First-principles data

monoclinic cesium copper telluride (Cs2CuTe2) (C2/m, monoclinic), same cell size and shape as Cs2PdTe2 by OFR2 => density of states within about 0.2 eV of the Fermi level 0.445 states/eV per atom
monoclinic thallium strontium zinc sulfide (Tl2SrZn2S4) (C2/m, monoclinic) by vdW-DF2 => mean electron effective mass 0.25 m_e
orthorhombic vanadium indium carbide (V5InC2) (Immm, orthorhombic), same cell size and shape as V5AlC2 by r2SCAN meta-GGA => mean distance to the nearest neighbour 2.152 Å, mean distance from the In site to its 12 nearest neighbours 2.766 Å
MgZn3S3Te (P3m1), +2.25% shear strain between [0001] and [1-100] by r2SCAN meta-GGA => mean distance to the nearest neighbour 2.382 Å, shortest distance from S to its first shell of neighbours 2.321 Å, longest distance from S to its first shell of neighbours 2.456 Å
TiSe (P63/mmc), on the lattice of TiPo by GGA-PBEsol (remark: without LO-TO splitting) => highest zone-center phonon frequency 127 cm-1
cubic Co4P6N12O (I-43m, cubic) by BEEF-vdW (remark: not the ground state) => mean electron effective mass 1.86 m_e
tetragonal intermetallic MnZn4Cd2 (I4/mmm, tetragonal) by r2SCAN+rVV10 (remark: not the ground state) => volume 17.2 Å³/atom
rhombohedral potassium ruthenium oxide (KRuO3) (R-3, rhombohedral), (0001) biaxial strain, ε_∥ = +4.5%, ε_⊥ = 0 by PBEsol+DMFT => calculated band gap 0.00 eV
monoclinic zirconium niobium germanide (Zr2Nb2Ge3) (C2/m, monoclinic), +0.75% (001) biaxial strain by HSE06 hybrid DFT => calculated band gap 0.00 eV
tetragonal beryllium mercury selenide (BeHg4Se5) (I-4, tetragonal) by GGA-PBEsol => lowest optical phonon at the zone centre (negative if imaginary) 26.42 cm⁻¹
Pb2TiBiSe6 (R-3) by MS1 => density of states within about 0.2 eV of the Fermi level 0.513 states/eV per atom
orthorhombic CH4N2O (Pnma, orthorhombic) by HSE06+D3 => calculated band gap 6.92 eV
orthorhombic intermetallic Ni2In (Cmcm, orthorhombic) by PET-OMat-S (machine-learned potential) => lowest optical phonon at the zone centre (negative if imaginary) 92.98 cm⁻¹
tetragonal SrRh2SiGe (P4/nmm, tetragonal) by PET-MAD-S 1.6 (machine-learned potential) => volume 18.0 Å³/atom
tetragonal intermetallic Rb2CaMgBi2 (P-4m2, tetragonal) by vdW-DF3-opt2 => formation energy -0.65 eV/atom
Ba2TbSbO6 (Fm-3m) by r2SCAN0 => calculated band gap 5.33 eV
cubic titanium ruthenium silicide (TiRu2Si) (Fm-3m, cubic), under uniaxial strain of +1% in the [110] direction by GGA-PBEsol => density of states within about 0.2 eV of the Fermi level 0.035 states/eV per atom, energy relative to the unstrained cell 1.312 meV/atom, uniaxial stress, positive in tension 3.427 GPa
orthorhombic intermetallic Mn3FePt2Ni6 (Pmm2, orthorhombic) by r2SCAN meta-GGA => net magnetic moment 1.61 μB/atom
triclinic C8H10ClNO (P-1, triclinic) by HSE06+D3 => calculated smallest direct gap 3.986 eV
monoclinic Y4SnSbS2 (P2/m, monoclinic), -0.8% (010) biaxial strain by HSE06 hybrid DFT => volume 25.1 Å³/atom
trigonal B5AlP5As (P3m1, trigonal), under uniaxial strain of -3% in the [11-20] direction by HSE06 hybrid DFT => density of states within about 0.4 eV of the Fermi level 0.065 states/eV per atom
tetragonal intermetallic Zr5Ru4In (P4/mmm, tetragonal), under uniaxial strain of -1.2% in the [100] direction by GGA-PBEsol => volume 17.7 Å³/atom
tetragonal intermetallic Ti10Mn8FeNi (I4/mmm, tetragonal) by r2SCAN meta-GGA (remark: doubtful: the cells may be in different spin or electronic states, so their differences needn't come from the stated change) => density of states within about 0.4 eV of the Fermi level 1.061 states/eV per atom
CF2OS (P21/c) by HSE06+D3 => lattice constant a 5.809 Å, lattice constant b 9.362 Å, lattice constant c 6.703 Å, density 1.983 g/cm³, mean distance to the nearest neighbour 1.381 Å, β of the conventional cell 115.7 °
WOCl2 (C2/m), at 1.5 GPa by rev-vdW-DF2 => density of states within about 0.2 eV of the Fermi level 0.254 states/eV per atom
TiNiGe (P-62m), +1.6% biaxial strain in the (10-10) plane, other dimensions held by optPBE-vdW => density of states within about 0.2 eV of the Fermi level 0.718 states/eV per atom, energy relative to the unstrained cell 7.363 meV/atom, mean in-plane stress, positive in tension 5.110 GPa
TaMo2 (Fd-3m) by PBEsol+DMFT => largest lasting moment of a d shell in the paramagnet 0.106 μB, largest instantaneous moment of a d shell 1.751 μB, mass enhancement of the quasiparticles 1.067
L12 AgCu3 (Pm-3m), on the lattice of PdCu3 by GGA-PBEsol (remark: doubtful: the k-mesh, or the interpolation on it, may be too coarse) => density of states within about 0.2 eV of the Fermi level 0.323 states/eV per atom, mean Fermi velocity 8.836 10⁵ m/s
cubic hafnium platinum boride (Hf2Pt6B) (Fm-3m, cubic) by TPSS => density of states within about 0.2 eV of the Fermi level 0.984 states/eV per atom
CuAl2O4 spinel, under uniaxial strain of -1% in the [001] direction by r2SCAN meta-GGA (remark: doubtful: the cells may differ in a second way, such as a distortion that only some of them made, so their differences needn't come from the stated change) => volume 9.5 Å³/atom; vs expt.: unstrained CuAl2O4 (Fd-3m): volume 9.33 Å³/atom (diffraction)
trigonal CaH2Se2 (P-3m1, trigonal), same cell size and shape as CaH2S2 by r2SCAN+rVV10 => shear modulus (Hill average) 11.69 GPa, Young's modulus (Hill average) 31.70 GPa, elastic constant C11 54.21 GPa, elastic constant C12 34.79 GPa, elastic constant C13 25.93 GPa
tetragonal lead hafnium tin oxide (Pb2HfSnO6) (P4/mmm, tetragonal) by GGA-PBEsol => volume 13.7 Å³/atom